Compound & Space group & System & Method & Remark & Result & lab value \\
\hline
Al2NP & Cm, monoclinic & uniaxial [100] strain of -1% & SCAN & - & calculated lowest direct bandgap 0.570 eV & - \\
Pb4CdTe5 & I4/mmm, tetragonal & - & HSE06 & - & formation energy per atom -0.44 eV per atom & - \\
B4PAs2Sb & Pmm2, orthorhombic & - & r2SCAN & - & crystal density 5.068 g/cm3; average nearest-neighbor distance 2.037 Å; length of lattice vector a 3.420 Å; lattice parameter b 6.856 Å; c-axis lattice parameter 4.833 Å; average of the 4 shortest interatomic distances from the B site 2.099 Å & - \\
MgNb2Sc & P4/mmm, tetragonal & - & PBEsol & - & formation energy per atom 0.22 eV per atom & - \\
NbPt2 & Immm & +1.6% biaxial strain in the (001) plane & optB88-vdW & - & density of states N(E) averaged over approximately EF ± 0.2 eV 0.618 states/eV per atom; mean Fermi speed 5.686 10⁵ m/s; strain-induced change in total energy 11.55 meV atom⁻¹; ⟨σ∥⟩ (tension positive) 6.892 GPa & - \\
C15 NbCr2 & Fd-3m & - & r2SCAN & - & length of lattice vector a 6.914 Å; crystal density 7.914 g/cm3; average nearest-neighbor distance 2.585 Å; shortest bond length from Cr to its first coordination sphere 2.444 Å; longest Cr bond length in the first coordination shell 2.444 Å & a = 6.991 Å (C15), density = 7.7 g/cm³ \\
ordered Mg0.5Zn0.5BeS2 & P-42m, tetragonal & (001) in-plane biaxial strain of +2% & r2SCAN & without LO-TO splitting & top zone-centre optical mode 538 cm-1 & - \\
VScO4 & P2/c, monoclinic & - & PBEsol & - & calculated E_gap 1.85 eV & VScO4 (I41/amd): optical gap = 3.49 eV (77 K, lowest band of the luminescence excitation spectrum) \\